Computed values

Crystal	Space group	Case	Theory	Remark	Result	lab value
Ca3SnF2	Cmcm	+1.6% biaxial strain in the (001) plane, other dimensions held	r²SCAN	-	lowest zone-centre optic mode frequency (negative when imaginary) 55.34 cm^-1	-
La2PtAl3 intermetallic	R-3m, no. 166	under an applied pressure of 1 GPa	r²SCAN	-	unit-cell parameter a 5.654 Å; c 13.61 Å; ρ 7.326 g/cc; average nearest-neighbor distance ⟨d_NN⟩ 2.956 Å; minimum distance from La to its nearest neighbors 3.281 Å; maximum distance from La to its first-shell neighbors 3.463 Å	-
LaLuCu2O2Se2	P4mm, no. 99	+2% (100) biaxial strain, out-of-plane dimension fixed	GGA-PBEsol	-	lowest zone-centre optic mode frequency (negative when imaginary) 41.03 cm^-1	-
MnP-type WP	Pnma	-	r²SCAN+SOC	-	N(E) within ~0.2 eV of E_F 0.374 states/eV per atom	-
ZrHfRu2 intermetallic	P4/mmm, no. 123	-	HSE	-	formation energy per atom -1.0 eV/atom	-
Al5P2AsSb2	R3m, no. 160	under biaxial strain of -1% in the (0001) plane	LDA+SOC	-	calculated energy gap 0.0 eV	-
cesium strontium zinc selenide (Cs2SrZn2Se4)	C2/m, no. 12	-	r²SCAN	-	V/N 31 A^3/atom	-
MgHg4S4Se	R3m, no. 160	+1.6% (0001) biaxial strain, out-of-plane dimension fixed	r²SCAN	without LO-TO splitting	ω_max(Γ) 341 cm^-1	-
Mg2In2I3BrCl2	Fmmm	-	MS2	-	reciprocal of the direction-averaged inverse hole effective mass 0.489 m₀	-
Cd4SnTe5	R3m	on the lattice of Cd4ZnTe5	HSE	without LO-TO splitting	ω_max(Γ) 175 cm^-1	-
InGa5P5Sb	P3m1, no. 156	-	SOGGA11	-	V/N 23 A^3/atom	-
Zr4CoCu intermetallic	Cmmm, no. 65	-	r²SCAN+rVV10	-	formation energy per atom -0.1 eV/atom	-
CsLi2TeI	I4mm, no. 107	-	LDA	-	V/N 31 A^3/atom	-
LaYCo intermetallic	Immm, no. 71	uniaxial [100] strain of +1.6%	mTASK	-	N(E) within ~0.2 eV of E_F 0.700 states/eV per atom	-
mercury sulfide (HgS)	Pmmn, no. 59	-	r²SCAN	-	V/N 28 A^3/atom	HgS (F-43m): volume = 25.05 Å³/atom (diffraction)
In2Ga2AsSb3	Pmm2, no. 25	under biaxial strain of -2% in the (100) plane	HSE	-	calculated smallest valence-to-conduction band gap at the same k-point 0.336 eV	-
NaCaLaF6	P3	-	HSE	without LO-TO splitting	ω_max(Γ) 404 cm^-1	-
In2SnBr2I2	C2/m	-	DD-RSH-CAM	-	calculated smallest valence-to-conduction band gap at the same k-point 1.833 eV	-
tin hafnium fluoride (SnHfF6)	Fm-3m, no. 225	-	r²SCAN	-	calculated energy gap 4.9 eV	-
Au4Al intermetallic	Cmmm, no. 65	-	LDA	-	N(E) within ~0.2 eV of E_F 0.294 states/eV per atom	-
magnesium zinc sulfide (Mg2Zn3S5)	I4/mmm, no. 139	-	r²SCAN	-	ρ 4.007 g/cc; average nearest-neighbor distance ⟨d_NN⟩ 2.531 Å; unit-cell parameter a 3.622 Å; c 25.59 Å; ⟨d_NN⟩ (S site, 6-fold coordination) 2.561 Å	-
strontium lithium phosphide (SrLi4P2)	R-3m, no. 166	-	r²SCAN	without LO-TO splitting	ω_max(Γ) 453 cm^-1	-
Ba3SSe2	P-3m1, no. 164	cell parameters taken from Pb3SSe2	HSE	-	calculated energy gap 2.4 eV	-
Ga2AlPSb2	I-4m2, no. 119	-	HSE	-	bulk modulus B_0 71 GPa	-
TaPtGe	P21/m	on the lattice of VPtGe	HSE	-	N(E) within ~0.2 eV of E_F 0.269 states/eV per atom	-
ZnCdSn2P2As2	C2	+3% uniaxial strain along [001], other dimensions held	HSE	-	calculated energy gap 0.7 eV	-
Sr2SCl2	P-3m1, no. 164	-	r²SCAN+D3(BJ)	doubtful	reciprocal of the direction-averaged inverse hole effective mass 1.300 m₀	-
Nb2CN	I4_1/amd, no. 141	-	PBEsol+DMFT	-	max. long-lived d moment (PM state) 0.058 μB; largest instantaneous d-shell magnetic moment 1.629 μB; quasiparticle mass enhancement 1.083	-
L1₂-ordered Pt3Ag	-	+2% [110] uniaxial strain, lateral dimensions fixed	PET-OMat-S (machine-learned potential)	without LO-TO splitting	ω_max(Γ) 182 cm^-1	-
Li5PS	P4/mmm	+1.6% uniaxial strain along [001], other dimensions held	HSE	-	calculated smallest valence-to-conduction band gap at the same k-point 2.894 eV	-
GaAl2As2Sb	Imm2	-	GGA-PBEsol	-	Voigt–Reuss–Hill shear modulus 36.44 GPa; Young's modulus (Voigt–Reuss–Hill average) 92.02 GPa; Hill-averaged Poisson ratio 0.263; empirically estimated Vickers hardness 5.502 GPa; speed of sound (longitudinal, polycrystalline) 5.063 km s⁻¹	-
Cu2GeCl6	R-3, no. 148	-	rVV10	-	formation energy per atom -0.8 eV/atom	-